DFT results

At the DFT (r2SCAN) level, YZnGeN3 in Cc shows a lattice parameter along the a axis of 10.34 Å, a b of 5.904 Å and a cell parameter along the c axis of 5.199 Å. According to DFT (r2SCAN), NbRhNi in Amm2, orthorhombic has a lattice parameter along the a axis of 3.894 Å, a b of 3.587 Å, a cell parameter along the c axis of 12.05 Å, a D_calc of 10.04 g/cm³, an average nearest-neighbor distance ⟨dNN⟩ of 2.621 Å and a shortest interatomic contact of 2.584 Å. At the DFT (r2SCAN) level, Zr₆AuGa in Pm-3, cubic shows a lattice parameter along the a axis of 5.496 Å. According to DFT (PBEsol), Hf3Co8Cu in R3m has a lattice parameter along the a axis of 4.737 Å and a cell parameter along the c axis of 23.23 Å. According to DFT (r2SCAN), Hf₄NbC₂N₃ in I4mm, tetragonal has a lattice parameter along the a axis of 3.208 Å, a cell parameter along the c axis of 22.79 Å, a D_calc of 12.36 g/cm³, an average nearest-neighbor distance ⟨dNN⟩ of 2.239 Å and a shortest interatomic contact of 2.217 Å. At the DFT (r2SCAN) level, an atomically thin sheet of Hf₃S₄Se₂ shows a lattice parameter along the a axis of 6.390 Å and a thickness t measured between outermost atomic centres of 3.006 Å. At the r2SCAN+D3(BJ) level, BiTe2Br4 in P-1 shows a lattice parameter along the a axis of 7.225 Å, a b of 7.684 Å and a cell parameter along the c axis of 9.210 Å. When it is measured, a = 7.26, b = 7.737, c = 9.018 Å (crystal structure analysis, on the paper's own axes). At the DFT (r2SCAN) level, Cl substituting for C (next to 6 Zr) in Zr5TiC6 in P-1 (1 in 18) shows a lattice parameter along the a axis of 3.322 Å, a b of 6.639 Å, a cell parameter along the c axis of 7.415 Å, an average distance from the dopant site to its 6 nearest neighbors of 2.533 Å and a ΔV/V (per-atom volumes) of 2.381 %. According to DFT (r2SCAN), CaLaCuSSe2 in Cmcm has a lattice parameter along the a axis of 4.055 Å, a b of 12.95 Å and a cell parameter along the c axis of 10.98 Å. According to DFT (r2SCAN), In4GaTe3Se2 in R-3m has a lattice parameter along the a axis of 4.246 Å, a cell parameter along the c axis of 52.31 Å, a D_calc of 6.524 g/cm³, an average nearest-neighbor distance ⟨dNN⟩ of 2.983 Å and a shortest interatomic contact of 2.957 Å. According to DFT (r2SCAN), a Co substitutional on Li (CoLi) (site 2 of 5) in Li₄WO₅ in P-1, triclinic (1/16 substitution) has a lattice parameter along the a axis of 5.090 Å, a b of 5.045 Å, a cell parameter along the c axis of 7.708 Å, an average distance from the dopant site to its 6 nearest neighbors of 2.132 Å and a ΔV/V (per-atom volumes) of -0.138 %. At the DFT (r2SCAN) level, La₂Cu₃Ga in Fmmm, orthorhombic shows a lattice parameter along the a axis of 7.967 Å, a b of 8.634 Å and a cell parameter along the c axis of 15.09 Å. According to DFT (r2SCAN), Mn substituting for Ti in TiPdSi in Pnma (25% Mn) has a lattice parameter along the a axis of 6.295 Å, a b of 3.781 Å, a cell parameter along the c axis of 7.397 Å, an average distance from the dopant site to its 15 nearest neighbors of 2.940 Å and a ΔV/V (per-atom volumes) of -0.158 %. At the DFT (r2SCAN) level, a Na substitutional on Al (NaAl) in chalcopyrite AgAlSe₂ (10% Na-doped) shows a lattice parameter along the a axis of 5.980 Å, a cell parameter along the c axis of 11.19 Å, an average distance from the dopant site to its 4 nearest neighbors of 2.731 Å and a ΔV/V (per-atom volumes) of 1.548 %. According to DFT (PBEsol), VMoFe₂ in P4/mmm, tetragonal has a lattice parameter along the a axis of 2.746 Å, a cell parameter along the c axis of 6.374 Å, a D_calc of 8.931 g/cm³, an average nearest-neighbor distance ⟨dNN⟩ of 2.450 Å and a shortest interatomic contact of 2.383 Å. At the DFT (r2SCAN) level, a N substitutional on O (NO) in ilmenite CdSnO₃ in R-3, rhombohedral (1/24 substitution) shows a lattice parameter along the a axis of 5.483 Å, a cell parameter along the c axis of 15.04 Å, an average distance from the dopant site to its 3 nearest neighbors of 2.158 Å and a ΔV/V (per-atom volumes) of 0.491 %.